Computed values

When InGaZnO4 (R3m) is calculated with r²SCAN, the V/N is 11.7 Å^3/atom.
We ran PBEsol on CsLi2TeI (I4mm) and found that its V/N is 32.4 Å^3/atom.
When TiPtAl2 (P4/mmm) is calculated with mBEEF, the V/N is 14.8 Å^3/atom.
When Cu<sub>5</sub>Ti (No. 216) is calculated with r²SCAN, the V/N is 12.5 Å^3/atom.
When V2Ru (P-3m1) is calculated with HSE06, the V/N is 13.0 Å^3/atom.
We ran SCAN+rVV10 on AgCuSe<sub>4</sub>SiZn (No. 82) and found that its V/N is 22.2 Å^3/atom.
In experiments on Al3Ta (I4/mmm), the volume is 15.75 Å³/atom (293 K, diffraction). We ran PBEsol on L12 Al<sub>3</sub>Ta and found that its V/N is 15.6 Å^3/atom.
When Hf<sub>2</sub>K<sub>3</sub>Te<sub>6</sub>Zr (No. 8) is calculated with r²SCAN, the V/N is 31.4 Å^3/atom.
We ran OFR2 on CuGeZn<sub>2</sub> (No. 194) and found that its V/N is 14.9 Å^3/atom.
We ran r²SCAN on Cd<sub>2</sub>SSe<sub>2</sub>TeZn<sub>2</sub> (No. 38) and found that its V/N is 26.3 Å^3/atom.
When Sr2SbBr (R-3m) is calculated with PET-OMat-S+D3(BJ) (machine-learned potential), the V/N is 35.7 Å^3/atom.
When Cd<sub>2</sub>RuTa<sub>3</sub> (No. 123) is calculated with r2SCAN-L, the V/N is 18.1 Å^3/atom.
When Ba4O9Ta2 (P63/m) is measured, the volume is 17.83 Å³/atom (diffraction). When γ-Ba<sub>4</sub>O<sub>9</sub>Ta<sub>2</sub> (No. 176) is calculated with r²SCAN, the V/N is 17.7 Å^3/atom.
We ran PBEsol on LiNbO<sub>6</sub>Sc<sub>2</sub> (No. 146) and found that its V/N is 11.4 Å^3/atom.
In experiments on unstrained PdPtF6 (R-3), the volume is 13.11 Å³/atom (diffraction). We ran r²SCAN on PdPtF6 (R-3) (-1% uniaxial strain along [0001]) and found that its V/N is 13.3 Å^3/atom.
When Nb<sub>3</sub>Ta<sub>2</sub>Ti (No. 123) (-1.5% uniaxial strain along [110]) is calculated with OFR2, the V/N is 17.5 Å^3/atom.
Measurements on SnTe (Fm-3m) at ambient pressure find a volume of 31.11 Å³/atom (diffraction). We ran r2SCAN+rVV10 on SnTe (No. 62) (at 1 GPa) and found that its V/N is 31.1 Å^3/atom.
When IrNi (Pm-3m) is calculated with r²SCAN, the V/N is 12.3 Å^3/atom.
We ran SCAN+rVV10 on GePd<sub>8</sub>Sn (No. 12) and found that its V/N is 16.4 Å^3/atom.
Experiment gives Ag3O4P (P-43n) a volume of 13.68 Å³/atom (diffraction). We ran SevenNet-0 (machine-learned potential) on Ag<sub>3</sub>O<sub>4</sub>P (No. 121) and found that its V/N is 15.0 Å^3/atom.
When CaCs<sub>2</sub>F<sub>2</sub>H<sub>2</sub> (No. 139) (at 2 GPa) is calculated with HSE06, the V/N is 21.3 Å^3/atom.
When Li2CuAs (P63/mmc) is calculated with vdW-DF3-opt1, the V/N is 14.6 Å^3/atom.
When HgSbO2I (P21/m) is calculated with HSE06 (remark: doubtful: it relaxed to a cell whose proportions differ from the given one's by over 8%), the V/N is 25.8 Å^3/atom.
We ran LDA on AsRuZn (No. 129) and found that its V/N is 15.3 Å^3/atom.